beta-trisilicon tetranitride, neutral v_N center (site 1 of 2), 28-atom simulation cell | hybrid DFT (HSE06) (remark: doubtful: the run may have ended in a false, metastable or unconverged electronic or spin state) | calculated widest gap in the density of states around EF 1.899 eV | calculated highest occupied to lowest unoccupied eigenvalue gap 0.000 eV | total magnetic moment per cell 0.000 μ_B | largest on-site spin moment 0.000 μ_B; vs measured: undoped Si3N4 (amorphous): band gap = 5.0 eV (stoichiometric)
lanthanum aluminum oxide [No. 74], neutral v_O center (site 1 of 2), 40-atom simulation cell | PBE+D3(BJ) | calculated widest gap in the density of states around EF 2.150 eV | calculated highest occupied to lowest unoccupied eigenvalue gap 1.228 eV; vs measured: undoped LaAlO3 (R-3c): band gap = 5.6 eV (single crystal, optical measurement)
ordered Ge1.5Si1.5N4 [No. 6], neutral v_Ge center (site 1 of 3), 28-atom simulation cell | DFT (PBE) | calculated widest gap in the density of states around EF 2.424 eV | calculated highest occupied to lowest unoccupied eigenvalue gap 0.000 eV
magnesium carbodiimide [No. 166] | HSE06@PBE | calculated widest gap in the density of states around EF 5.091 eV | calculated highest occupied to lowest unoccupied eigenvalue gap 5.091 eV